Calculated properties

1. Sc2TaNbO8 in Immm, (001) surface, 3.4 Å film: DFT (PBEsol) valence band maximum below the vacuum level 6.44 eV
2. ordered W0.5Mo0.5Ge0.75Si1.25 in Pm, neutral hydrogen at an interstitial site, 24 atoms per supercell, pure elements as reference: DFT (PBEsol) defect formation enthalpy ΔHf 1.08 eV
3. CdCs2F4 (001) in I4/mmm, slab thickness = 14.9 Å: DFT (PBE) surface energy σ 0.11 J m-2
4. BN in P-6m2, sheet, 1 layer: HSE06 hybrid DFT calculated Eg 5.64 eV [experiment: BN (P-6m2): optical gap 6.1 eV (film, 1 layer, 10 K, deep-UV reflectance and photoluminescence)]